{"formula": "Ta3Mo5", "sg": "I4/mmm", "xc": "r²SCAN", "atomic volume [Å³/atom]": 16}
{"formula": "Sr2Ca2Pt2Pd", "sg": "R3m", "xc": "PET-OMat-S (machine-learned potential)", "atomic volume [Å³/atom]": 27}
{"formula": "Ir4BiSb3Se4", "sg": "R3", "xc": "PET-MAD-S 1.6 (machine-learned potential)", "atomic volume [Å³/atom]": 21}
{"formula": "AmP", "sg": "Fm-3m", "xc": "r²SCAN", "atomic volume [Å³/atom]": 24, "measured": "volume 23.29 Å³/atom (diffraction)"}
{"formula": "CaRhSi", "sg": "P4/nmm", "xc": "r²SCAN", "atomic volume [Å³/atom]": 20}
{"formula": "Ga4Al2P3Sb2As", "sg": "R3", "xc": "GGA-PBEsol", "atomic volume [Å³/atom]": 23}
{"formula": "dialuminum triselenide", "sg": "I41md", "xc": "HSE", "atomic volume [Å³/atom]": 28, "measured": "Al2Se3 (Cc): volume 24.63 Å³/atom (diffraction)"}
{"formula": "RhAg3Zn4", "sg": "P4/mmm", "xc": "r²SCAN", "atomic volume [Å³/atom]": 15}
{"formula": "Mg4Zn4Te3Se5", "sg": "P1", "xc": "PET-OMat-S+D3(BJ) (machine-learned potential)", "atomic volume [Å³/atom]": 26}
{"formula": "Ta3VCr2Co2", "sg": "I4mm", "xc": "GGA-PBEsol", "atomic volume [Å³/atom]": 13}
{"formula": "Mg2Sc2Co", "sg": "I4/mmm", "xc": "GGA-PBEsol", "atomic volume [Å³/atom]": 20}
{"formula": "Li2TlAsSe2S2", "sg": "Fmm2", "xc": "HSE", "atomic volume [Å³/atom]": 24}
{"formula": "IrBiSb", "sg": "P21/c", "xc": "GGA-PBEsol", "atomic volume [Å³/atom]": 23}
{"formula": "ZrWTa2C4", "sg": "P-1", "xc": "MACE-MPA-0 (machine-learned potential)", "atomic volume [Å³/atom]": 11}
{"formula": "Mn2PdNi3", "sg": "P2/m", "xc": "r²SCAN", "atomic volume [Å³/atom]": 12}
{"formula": "Si3CSn2", "sg": "Cm", "xc": "PET-OMAD-S (machine-learned potential)", "atomic volume [Å³/atom]": 20}